DFT results

| formula | space group | case | experimental value | method | remark | result |
|---|---|---|---|---|---|---|
| monoclinic CdZnBe2STe3 | C2, No. 5 | - | - | DFT (PBEsol) | - | hole mass (harmonic mean over directions) 0.284 m_e; energy of mixing from Be2Cd2STe3 and Be2Zn2STe3 in the Pmm2 structure 4.694 meV/atom |
| orthorhombic Pb6Te3SeS2 | Pmmm, No. 47 | - | - | HISS | - | volume 30.8 Å³ per atom |
| orthorhombic calcium stannate | Pnma, No. 62 | P replacing O (next to 2 Ca and 2 Sn), sublattice concentration 1/24 | - | DFT (PBEsol) | - | net spin moment of the cell 1 μB; largest spin moment on one atom 0.456 μB |
| MgIrGe | P4/nmm | (100) surface, 12.2 Å film | - | r2SCAN+rVV10 | doubtful: it includes the strain energy of another functional's geometry | surface energy 1.58 J/m² |
| Zr2TiTe6 | - | neutral Zr-on-Te antisite (next to 2 Ti and 1 Zr) in a sheet, 27-atom cell, from the pure elements | - | hybrid DFT (HSE06) | doubtful: it includes the strain energy of another functional's geometry | formation energy 2.68 eV |
| Rh2CoSb | I4/mmm | (100) surface, 3.9 Å film | - | DFT (PBEsol) | - | density of states within about 0.2 eV of the Fermi level 1.405 states/eV per atom; spin polarisation near the Fermi level -36.89 %; largest spin moment on one atom 1.610 μB |
| rhombohedral AlCdSbSe | R3m, No. 160 | - | - | DD-RSH-CAM | - | calculated widest gap near the Fermi level 1.379 eV; calculated gap between filled and empty levels 1.379 eV |
| orthorhombic Sn3FeMn2 | Cmmm, No. 65 | Zn replacing Sn (site 1 of 2), sublattice concentration 1/18 | - | r2SCAN+rVV10 | doubtful: it includes the strain energy of another functional's geometry | substitution energy 0.64 eV |
| Y6ScAlN8 | P2/m | neutral Sc-on-Y antisite (site 4 of 4), 32-atom cell, from the pure elements | - | DFT (r2SCAN) | - | formation energy -0.15 eV |
| Zn2SiO4 | I-42d | Cr substituting for Si, 1 in 4 | - | DFT (r2SCAN) | doubtful | substitution energy 3.35 eV |
| monoclinic Sn2Au3Ge2 | C2/m, No. 12 | (001)-oriented surface, 12.5 Å thin film | - | hybrid DFT (HSE06) | - | work function 4.51 eV |
| Y3O4Cl | Cmcm | S substituting for O (site 1 of 3), 1 in 16 | - | hybrid DFT (HSE06) | - | calculated widest gap near the Fermi level 4.967 eV; calculated gap between filled and empty levels 4.967 eV |
| tetragonal NaBaSeF | P4/nmm, No. 129 | - | - | hybrid DFT (HSE06) | - | calculated band gap 3.77 eV |
| monoclinic Al4Ag8Y | C2/m, No. 12 | Zn replacing Al, sublattice concentration 1/8 | - | DFT (PBEsol) | - | lattice constant a 10.57 Å; lattice constant b 9.163 Å; lattice constant c 5.283 Å; mean distance from the doped site to its 10 nearest neighbours 2.702 Å; change in volume per atom -0.344 % |
| palladium selenite | - | two-dimensional crystal | - | vdW-DF-C09 | - | electron affinity 4.39 eV |
| Zn4B6O13 | I-43m | Se substituting for O (4-fold site), 3.85% Se | undoped Zn4B6O13 (I-43m): band gap 5.82 eV (powder, absorption spectroscopy) | hybrid DFT (HSE06) | - | calculated widest gap near the Fermi level 5.042 eV; calculated gap between filled and empty levels 5.042 eV |
| Y6C2N | C2/m | (010) surface, 5.3 Å film | - | BEEF-vdW | - | density of states within about 0.2 eV of the Fermi level 1.238 states/eV per atom |
| tetragonal sodium tetrathiotantalate | I-42m, No. 121 | - | - | r2SCAN+D3(BJ)-ATM | - | calculated widest gap near the Fermi level 3.137 eV; calculated gap between filled and empty levels 3.137 eV |
| tetragonal PdNbTi2 | P4/mmm, No. 123 | (110)-oriented surface, 11.2 Å thin film | - | SOGGA | doubtful: it includes the strain energy of another functional's geometry | surface energy 2.30 J/m² |
| tetragonal IrCrTi2 | P4/mmm, No. 123 | neutral Ir on the Cr site, supercell size: 32 atoms | - | DFT (r2SCAN) | doubtful: the cells may be in different spin or electronic states, so their differences needn't come from the stated change | density of states within about 0.4 eV of the Fermi level 0.514 states/eV per atom; net spin moment of the cell 4.565 μB |
| monoclinic TiHf5CN5 | Pm, No. 6 | neutral missing N atom (site 1 of 5), vs. pure elements, 24 atoms/cell | - | hybrid DFT (HSE06) | doubtful: it includes the strain energy of another functional's geometry | formation energy 3.06 eV |
| hexagonal Ga5Sr | P6/mmm, No. 191 | (11-20)-oriented surface, 11.4 Å thin film | - | PET-OMat-S (machine-learned potential) | - | surface energy 0.48 J/m² |
| tetragonal Mg2NaKP2 | P4mm, No. 99 | neutral missing P atom (site 2 of 2), vs. pure elements, 24 atoms/cell | - | PBEsol+D3(BJ) | doubtful: it includes the strain energy of another functional's geometry | formation energy 3.83 eV |
| trigonal Al3Ga5Se4S4 | P3m1, No. 156 | Sb replacing S (site 1 of 4), sublattice concentration 1/12 | - | rVV10 | - | substitution energy 2.76 eV |